With HSE06, we obtain for rhombohedral perovskite BiAlO3 a theoretical band gap of 4.14 eV.
Calculations on AlSb with 50% GaSb, doped with 10^17.6 cm⁻³ Zn, grown at 500 °C with anion share 0.27 with HSE (33% exact exchange) defect and phase energies with PBEsol corrections in mass action yield a supersaturation of -0.635 eV.
With PBEsol, we obtain for PbPtS2 in P4bm a net magnetic moment of 0.00 μB per atom.
Calculations on FeOBr in Pmmn with r2SCAN+rVV10 yield a formation energy of -1.25 eV per atom.
With r2SCAN, we obtain for a (110) slab of Y2RuAl in Fm-3m a work function of 3.42 eV.
With RPBE, we obtain for a (001) slab of Pt5InP in P4/mmm an adsorption energy of COOH by RPBE of -0.44 eV, an adsorption energy of HCOO by RPBE of -0.53 eV and an adsorption energy of COOH less that of HCOO by RPBE of 0.10 eV.
Calculations on magnesium-doped GaP with a dopant concentration of 10^19.72 cm⁻³, grown at 1000 °C with anion share 0.7 and a hydrogen partial pressure of 10^−2 bar with VASP (PBEsol with hybrid band edges) yield a log10 of the holes per cm³ of 18.83, an acceptor level of 0.0392 eV and a supersaturation of 0.351 eV.
Calculations on Cs3TlV2O6F2 in P21/m with r2SCAN yield a net magnetic moment of 0.00 μB per atom.
Calculations on a (001) slab of La2NiSb in Pnma with r2SCAN+rVV10 yield a work function of 2.82 eV.
Calculations on Mg2Zn5Ge4TeO18 in P3 with G0W0 with spin-orbit coupling yield a theoretical band gap of 4.91 eV.
Calculations on CeZrSb in P4/nmm with r2SCAN+rVV10 yield a formation energy of -0.90 eV per atom.
With r2SCAN+rVV10, we obtain for a (110) slab of Ca4Rh3H12 in Im-3m a surface energy of 1.05 J/m².
With r2SCAN, we obtain for a (111) slab of PaRu3B in Pm-3m a surface energy of 2.54 J/m².
With r2SCAN+rVV10, we obtain for the (01-11) surface of HfCu2As2 in P-3m1 a surface energy of 0.73 J/m².
Calculations on a (100) slab of Nd2NiIrC4 in Pmm2 with RPBE yield an energy of CH4's fragments side by side in RPBE of 0.14 eV.
With HSE06, we obtain for K4NaAlO4 in Pban a theoretical least direct gap of 3.91 eV.
As measured, BiOF (P4/nmm) has a volume of 14.66 Å³/atom (diffraction). With r2SCAN+D4, we obtain for zavaritskite (bismuthyl fluoride) a volume of 14.4 Å³ per atom.
With RPBE harmonic vibrations, we obtain for palladium on platinum (111) at 240 °C under an applied strain of +2% a M-CO stretch of atop CO of 444 cm⁻¹ and a C-O stretch of atop CO of 2054 cm⁻¹.
Calculations on β-barium fluorozirconate with r2SCAN yield a theoretical band gap of 7.19 eV.
Calculations on a (010) slab of lithium indate in Pna21 with r2SCAN+rVV10 yield a semilocal ionisation energy of 6.72 eV and a semilocal electron affinity of 4.58 eV.
With r2SCAN, we obtain for IrInSn in F-43m a density of 11.07 g/cm³, a cohesive energy of 4.55 eV/atom and a states at Fermi level of 0.497 per eV per atom.
Calculations on Bi2P4O13 in C2/c with r2SCAN yield a formation energy of -2.15 eV per atom.
With r2SCAN+rVV10, we obtain for ordered W0.5Mo0.5O3 in P21/m (ISPIN = 1) a density of 5.79 g/cm³, a cohesive energy of 6.06 eV/atom and a states at Fermi level of 0.106 per eV per atom.
With Quantum ESPRESSO (PBE, equivalent core), we obtain for a surface with H-Si-O-Si-OCH3 dimer units a O 1s shift of 0.23 eV and a Si 2p shift of the left atom of 1.24 eV.
Experimentally, KTcO4 (I41/a) has a volume of 16.99 Å³/atom (diffraction). With r2SCAN, we obtain for potassium tetraoxotechnetate(VII) in Pnma a volume of 16.7 Å³ per atom.
Calculations on a (100) slab of Ba2NiP in Cmcm (ISPIN = 1) with r2SCAN yield a surface energy of 0.36 J/m².
With RPBE with the computational hydrogen electrode, we obtain for the Ir3Ag overlayer on Ir(111) an overpotential of oxygen reduction of 1.00 V and an overpotential of hydrogen evolution of 0.26 V.
When TlBr (Pm-3m) is measured, the formation enthalpy is -173.2 kJ/mol (298.15 K). Calculations on rock-salt thallium monobromide in Fm-3m with r2SCAN yield a formation energy of -0.97 eV per atom.
Calculations on BiCd2InO6 in R3 with r2SCAN yield a net magnetic moment of 0.00 μB per atom.
Calculations on KY2Ga6 in P6/mmm with PBE yield a formation energy of -0.46 eV per atom.
With VASP (RPBE), we obtain for the (111) surface of palladium strained by +2% and held at 200 °C a d-band centre of -1.46 eV, a lowest exchange energy with the second layer of 0.00 eV, a M-CO stretch of atop CO of 446 cm⁻¹ and a desorption temperature of 515 K.
Calculations on LaRhSi in P213 with r2SCAN+rVV10 yield a density of 6.93 g/cm³, an energy above competing phases of -25 meV/atom, a cohesive energy of 6.00 eV/atom and a states at Fermi level of 0.30 per eV per atom.